Simulation summary

Compound & Symmetry & Case & Method & Remark & Result & observed \\
\hline
Mg2CdZn3Se6 & P3m1 & - & DFT-PBEsol & - & E$_f$ -0.81 eV/atom & - \\
full-Heusler HfPd$_2$Sn & - & - & RPA@r²SCAN & - & E$_f$ -0.77 eV/atom & - \\
monoclinic SnSi$_7$ & Cm, monoclinic & +0.8% (001) biaxial strain & vdW-DF-cx & - & theoretical VBM–CBM gap 0.24 eV & - \\
orthorhombic TiMoSi$_2$ & Pmn2$_1$, orthorhombic & - & DFT-PBEsol & - & E$_f$ -0.60 eV/atom & - \\
tetragonal CeCoGe$_3$ & I4mm, tetragonal & uniaxial strain ε = +0.5% along [100] & DFT-PBEsol & - & theoretical VBM–CBM gap 0.00 eV & unstrained CeCoGe3 (I4mm): band gap = 0 eV (a metal, no gap) \\
orthorhombic VMoN & Imma, orthorhombic & - & DFT-PBEsol & - & theoretical VBM–CBM gap 0.00 eV & - \\
PbSn4Se5 & R-3m & - & MACE-MPA-0 (machine-learned potential) & - & E$_f$ -0.46 eV/atom & - \\
LuScSi & I4/mmm & - & DFT-PBEsol & - & near-Fermi-level density of states (DOS, window half-width ≈ 0.2 eV) 1.199 states/eV per atom; polycrystalline shear modulus in the Voigt-Reuss-Hill approximation 52.39 GPa; polycrystalline Young's modulus (Hill) 129.3 GPa; elastic modulus C$_{11}$ 124.0 GPa; elastic modulus C$_{12}$ 55.55 GPa; elastic modulus C$_{13}$ 43.56 GPa & - \\
hexagonal Ga$_5$C$_3$N & P6$_3$mc, hexagonal & - & HISS & - & theoretical VBM–CBM gap 1.69 eV & - \\
rhombohedral CsRhF$_6$ & R$\bar{3}$, rhombohedral & - & DFT (LDA) & - & net magnetization 0.25 Bohr magnetons per atom & - \\
cubic Cr$_3$Al & Fm$\bar{3}$m, cubic & - & DFT (LDA) & doubtful & net magnetization 0.67 Bohr magnetons per atom & - \\
monoclinic TeSe$_2$ & C2/m, monoclinic & -4.5% (100) biaxial strain & rev-vdW-DF2 & doubtful: the result may have an error that comes from the set-up or the analysis & ε$_⊥$ (normal to the (100) plane) 2.771 % & - \\
TiB3 & C2/m & - & PET-OMat-S (machine-learned potential) & - & E$_f$ -0.52 eV/atom & - \\
HfLi2 & P6/mmm & - & RPA@r²SCAN & - & E$_f$ 0.40 eV/atom & - \\
L12 Fe$_3$Ge & - & - & DFT-HSE06 & - & near-Fermi-level density of states (DOS, window half-width ≈ 0.2 eV) 0.301 states/eV per atom; degree of spin polarisation around E$_F$ -19.17 %; maximum local spin moment 3.018 μB & ordered moment = 2.2 μB (for Fe, magnetization and Mossbauer spectroscopy) \\
tetragonal Ge & P4$_2$/mnm, tetragonal & - & DFT-HSE06 & - & theoretical VBM–CBM gap 1.59 eV & - \\